Computed values

r2SCAN+D3(BJ) predicts that NbMo2TaS8 (P-6m2, hexagonal) (under 4 GPa pressure) (remark: doubtful) has a density of states within about 0.4 eV of the Fermi level of 0.331 states/eV per atom. HSEsol predicts that CaF2 (Pmc21) has a calculated band gap of 8.5 eV. Measurements on CaF2 (fluorite, Fm-3m) find a band gap of 12.0 eV. SCAN predicts that lithium auride (R-3m, rhombohedral) has a density of states within about 0.2 eV of the Fermi level of 0.283 states/eV per atom and a mean Fermi velocity of 10.32 10⁵ m/s. GGA-PBEsol gives zinc-blende BP (F-43m) (remark: without LO-TO splitting) a top optical phonon of 810 cm⁻¹. Experimentally, it has a highest zone-centre phonon of 794 cm⁻¹ (zinc blende, 300 K, Raman scattering). vdW-DF-cx gives barium sulphide (P63/mmc, hexagonal) (NiAs-type input structure) an energy of formation of -2.3 eV per atom. Experimentally, BaS (Fm-3m) has a formation enthalpy of -460.2 kJ/mol (298.15 K). GGA-PBE gives Rb2FBr (P4/mbm, tetragonal) (under 2 GPa pressure) a lowest optical phonon at the zone centre (negative if imaginary) of -30.41 cm⁻¹ and a mean electronic relative permittivity of 2.539. HSE06@PBE predicts that MgZn5Se3Te3 (P3m1, trigonal) (under +2.25% shear between [11-20] and [0001]) has a calculated band gap of 1.5 eV. GGA-PBEsol gives a sheet of Bi2Sb2Te3Se3 an ionization potential of 5.4 eV.